{"compound": "Fe2SiP", "space_group": "Pmc2_1", "system": "opposite spins on successive (100) layers", "method": "DFT-PBE", "density of states within about 0.2 eV of the Fermi level [states/eV per atom]": 0.740, "largest spin moment on one atom [μB]": 0.000, "energy relative to the ferromagnetic start [meV per Fe atom]": 3.16}
{"compound": "KLaTi2O6", "space_group": "Amm2", "method": "DFT-PBE", "electron effective mass [electron masses]": 1.01}
{"compound": "beta-silicon carbide", "method": "PET-OMAD-S (machine-learned potential)", "remark": "without LO-TO splitting", "highest zone-center phonon [cm⁻¹]": 781, "measured": "highest zone-centre phonon = 797.5 cm⁻¹ (3C (zinc blende), 292 K, FTIR reflectance)"}
{"compound": "Sr3HfTiO7", "space_group": "I4mm", "system": "(110) plane strained biaxially by -1%", "method": "DFT-r2SCAN", "lattice constant a [Å]": 4.012, "lattice constant c [Å]": 20.37, "density [g/cm³]": 6.090, "mean distance to the nearest neighbour [Å]": 2.121, "shortest distance from Hf to its first shell of neighbours [Å]": 2.006, "longest distance from Hf to its first shell of neighbours [Å]": 2.080}
{"compound": "Hf5ZrN6", "space_group": "C2/m", "method": "DFT-PBEsol", "volume [Å³ per atom]": 11}
{"compound": "RuIr", "space_group": "P4/mmm", "system": "+1.5% shear strain between [001] and [110]", "method": "MACE-MPA-0 (machine-learned potential)", "energy relative to the unstrained cell [meV/atom]": 2.937, "shear stress [GPa]": 4.410}
{"compound": "Li6LaYBi4", "space_group": "P2/m", "method": "SevenNet-0+D3(BJ) (machine-learned potential)", "shear modulus (Hill average) [GPa]": 15.89, "Young's modulus (Hill average) [GPa]": 42.42}
{"compound": "InGa2Sb3Te9", "system": "two-dimensional structure", "method": "DFT-PBEsol", "remark": "doubtful", "work function [eV]": 5.0}